Computed values

Crystal  Symmetry  Case  Theory  Remark  Result  expt.
CaMgSe₂  C2/m  -  GGA-PBEsol  -  electron effective mass 0.23 m0  -
CoSn₂  I4/mcm  +2.4% strain along [100], no Poisson relaxation  r2SCAN+SOC  -  calculated E_gap 0.0 eV  -
TaZrVN₃  P-6  -  SevenNet-0 (machine-learned potential)  -  elastic stiffness coefficient c44 48.12 GPa; ν_VRH 0.388; v_L (polycrystal) 5.990 km/s; polycrystalline transverse sound velocity 2.563 km/s; θ_D from elastic constants 382.8 K  -
GeTe  I4/m  -  r2SCAN+rVV10  -  calculated E_gap 0.3 eV  GeTe (amorphous): optical gap 0.7 eV (298 K, Tauc gap)
NbCrN  P4/nmm  +1.5% shear strain between [100] and [001]  SevenNet-0 (machine-learned potential)  without LO-TO splitting  top zone-centre optical mode 505 cm-1  -
C15 LaMg₂  Fd-3m  -  PBEsol+SOC  -  calculated E_gap 0.0 eV  band gap 0 eV (C15, a metal, no gap)
ordered Cd₀.₁₂₅Zn₀.₈₇₅S  P3m1  -  HSE  -  calculated E_gap 2.8 eV  -
NbWMo₄  Cmmm  -  BEEF-vdW  -  DOS within ~0.2 eV of E_F 0.525 states/eV per atom  -
ordered Ga₂BiAs₀.₅Sb₀.₅  P3m1  -  GGA-PBEsol  without LO-TO splitting  top zone-centre optical mode 236 cm-1  -
ordered Sn₀.₅Ge₀.₅AsSe  Pnna  -  rVV10  -  bulk modulus 26 GPa  -
YSc₂InN  P4/mmm  uniaxial strain ε = +0.75% along [110]  HSE  -  DOS within ~0.2 eV of E_F 0.404 states/eV per atom; E(ε) − E(0) 0.757 meV per atom; stress along the uniaxial loading direction (positive for tension) 1.659 GPa  -
ordered Al₀.₂₅In₀.₇₅P  P-43m  uniaxial strain ε = -2% along [111]  r²SCAN  without LO-TO splitting  top zone-centre optical mode 409 cm-1  -
cotunnite (PbCl2)  Pnma  at 4 GPa  mTASK  -  calculated E_gap 5.5 eV  PbCl2 (Pnma): band gap 4.86 eV (probably a direct gap, at an unstated temperature, from optical spectra, on microcrystals embedded in NaCl)
TaMnRu₂  P4/mmm  -  MACE-MPA-0 (machine-learned potential)  -  polycrystalline shear modulus in the Voigt-Reuss-Hill approximation 110.4 GPa; isotropic Young's modulus in the Voigt–Reuss–Hill (VRH) scheme 288.3 GPa; elastic stiffness coefficient c11 409.1 GPa; elastic stiffness coefficient c12 125.3 GPa; elastic stiffness coefficient c13 206.7 GPa; elastic stiffness coefficient c33 330.8 GPa  -
YScO₃  P2₁/m  -  GGA-PBEsol  doubtful  mean κ_lat (T = 300 K) 5.410 W m-1 K-1; average κ_L at 300 K (isotopically pure) 5.411 W m-1 K-1  YScO3 (cubic sesquioxide, Ia-3): thermal conductivity 4.1 W/(m K) (single crystal, undoped)
Pt4Zn  I4/m  -  MACE-MPA-0 (machine-learned potential)  without LO-TO splitting  top zone-centre optical mode 154 cm-1  -